First-principles data

rVV10 gives α-AuO2F6 (P = 2 GPa) a lowest optical-branch frequency at the BZ center (negative for an imaginary mode) of 111.8 cm-1.
PBEsol gives orthorhombic HfSi3O8 (space group Immm, #71) a mean nearest-neighbour (NN) distance of hafnium for a coordination number of 6 of 2.012 Å.
r2SCAN gives ε-Bi2O3 (remark: without LO-TO splitting) a top zone-centre optical mode of 612 cm-1.
GW (G0W0@PBE) gives tetragonal BeZn2CdSe4 (space group P-42m, #111) a computed lowest direct band-gap energy E_dir of 2.475 eV.
PET-OMAD-S (machine-learned potential) gives CuAu (space group P-3m1) an average volume per atom of 14.5 Å^3/atom. Experiment gives CuAu (P4/mmm) a volume of 14.39 Å³/atom (diffraction).
r2SCAN gives monoclinic FeCo3Pd2 (space group P2/m, #10) an average volume per atom of 12.6 Å^3/atom.
HSE06 predicts that tetragonal Y2Ga (space group I4/mmm, #139) has an elastic-constant Debye temperature T_D of 293.0 K.
MS-B86bl gives trigonal TaTi5C6 (space group P-3m1, #164) (remark: doubtful: it includes the strain energy of another functional's geometry) a heat of formation of -0.88 eV/atom.
PBEsol predicts that Li2O (space group Fm-3m) (-3% biaxial strain in the (110) plane) (remark: without LO-TO splitting) has a top zone-centre optical mode of 589 cm-1. Experiment gives unstrained Li2O (antifluorite, Fm-3m) a highest zone-centre phonon of 520 cm⁻¹ (powder, Raman spectroscopy).
HSE06 gives PrInSe2 (space group Amm2) a largest on-site spin moment of 1.927 μ_B.
PET-MAD-S 1.6 (machine-learned potential) gives tetragonal RuIrGa2 (space group P4/mmm, #123) a heat of formation of -0.44 eV/atom.
PBEsol gives SrCaPtAl (space group R3m) (remark: without LO-TO splitting) a top zone-centre optical mode of 319 cm-1.